Calculated properties

We ran r2SCAN on cubic AuGeMg2 in F-43m and found that its mean atomic volume is 18.5 Å^3/atom.
When NbWS2Se2 in Pm (-0.75% uniaxial strain along [010]) is calculated with PBE+D3(BJ), the mean atomic volume is 19.2 Å^3/atom.
We ran SCAN on orthorhombic GaIn2N7Sc4 in Imm2 and found that its theoretical energy band gap is 1.51 eV.
When orthorhombic GeO8SiSn2 in Pmmm is calculated with PBEsol, the heat of formation is -1.88 eV per atom.
We ran PBEsol on tetragonal GeO8SiZn4 in I-4 (uniaxial [001] strain of +0.75%) and found that its mean transverse normal strain is -0.281 %.
We ran r2SCAN on trigonal AlCu2GaO4 in P-3m1 and found that its heat of formation is -1.87 eV per atom.
We ran PET-OMat-S (machine-learned potential) on tetragonal C2La3Tl2V3 in P-4m2 and found that its lowest zone-center optical phonon frequency (negative if imaginary) is -63.20 cm^-1.
We ran r2SCAN on a 2D slab of titanium trichloride and found that its maximum local spin moment is 0.885 Bohr magnetons.
When monoclinic Al3In4N8Y in Cm is calculated with LDA (remark: doubtful: it includes the strain energy of another functional's geometry), the heat of formation is -0.90 eV per atom.
We ran PBEsol on rhombohedral HgSe2Zn in R3m and found that its ρ is 6.881 g/cm^3, its average nearest-neighbor distance ⟨dNN⟩ is 2.499 Å, its unit-cell edge length a is 4.154 Å, its length of lattice vector c is 20.53 Å and its average nearest-neighbor distance at the 4-coordinate Se site is 2.556 Å.
When AgCuS2 in P21/c (-1.2% biaxial strain in the (001) plane) is calculated with PBE, the mean atomic volume is 19.6 Å^3/atom.
We ran PBEsol on orthorhombic NbO4Ti in Cmmm (pressurized to 4 GPa) and found that its unit-cell edge length a is 6.584 Å, its b lattice parameter is 6.716 Å, its length of lattice vector c is 2.941 Å, its ρ is 5.230 g/cm^3, its average nearest-neighbor distance ⟨dNN⟩ is 1.969 Å and its average nearest-neighbor distance at the 6-coordinate Ti site is 1.964 Å.
When tetragonal HfS4Zr in P-4m2 is calculated with PBEsol, the electron effective mass m* is 0.48 m0.
When tetragonal MgO4Zn3 in I-42m (+1.5% isotropic strain within the (100) plane) is calculated with HSE06@PBE, the theoretical lowest direct band-gap energy E_dir is 2.904 eV. As measured, MgO4Zn3 (alloy, P63mc) has a band gap of 3.83 eV (film, optical absorption).
We ran PBE on chalcopyrite As2BeSi in I-42d (remark: doubtful) and found that its static k value is 11.8.
We ran PBE on tetragonal HfO9Sr3Ti2 in P4/mmm and found that its electron effective mass m* is 0.62 m0.